Calculated properties

At the GGA-PBEsol level, Cr4Al [I4/m, tetragonal] shows a volume of 11.7 Å³/atom.
At the r²SCAN level, Ge2Mg2SeS2Te [Cm] shows a volume of 22.1 Å³/atom.
According to GGA-PBEsol, PtRu3Al4 [P4/mmm, tetragonal] has a volume of 13.4 Å³/atom.
According to rev-vdW-DF2, Ge2ZrF8 [C2/m, monoclinic] has a volume of 15.8 Å³/atom.
According to r2SCAN+rVV10, TiCo [Cmcm, orthorhombic] has a volume of 12.9 Å³/atom.
Measurements on NaAsS2 (P21/c) find a volume of 23.13 Å³/atom (diffraction). At the HSE level, NaAsS2 [C2/c, monoclinic] shows a volume of 22.8 Å³/atom.
At the PET-OMat-S (machine-learned potential) level, V4CoNi4 [I4/mmm] shows a volume of 11.7 Å³/atom.
At the PET-MAD-S 1.6 (machine-learned potential) level, Nb2MoSi2 [P4/mbm, tetragonal] shows a volume of 15.3 Å³/atom.